Calculated properties

We ran PBE on orthorhombic CsSnClI2 (Pmmm) ([010] axis strained uniaxially by -1%) and found that its distance from chlorine to the furthest atom in its first coordination sphere is 2.740 Å.
We ran PBE on hexagonal K2SeO (P63mc) and found that its average volume per atom is 27.0 Å³/atom.
When a nanosheet of BiSbSTe2 is calculated with PBEsol, the in-plane ⟨Y2D⟩ is 51.81 N/m.
When orthorhombic Cr3NiB2C (Cmcm) is calculated with PBE, the a is 3.038 Å, the length of lattice vector b is 7.824 Å and the lattice constant c is 10.05 Å.
When Ni (spin-restricted) is calculated with PW91 (remark: doubtful), the DOS near EF (about ±0.4 eV) is 2.100 states/eV per atom.
Experiment gives Na3As (P63/mmc) a volume of 25.17 Å³/atom (diffraction). We ran PBEsol on Na3As (P63/mmc) and found that its average volume per atom is 24.8 Å³/atom.
We ran PBE on monoclinic ordered W0.25Mo0.75Se0.75Te1.25 (Pm) (+3% (001) biaxial strain) and found that its DOS near EF (about ±0.4 eV) is 0.363 states/eV per atom.
We ran LDA on tetragonal CaMgNH (I41md) (-0.75% (100) biaxial strain) and found that its strain energy per atom is 0.746 meV per atom and its average in-plane normal stress (+ tensile, − compressive) is -1.262 GPa.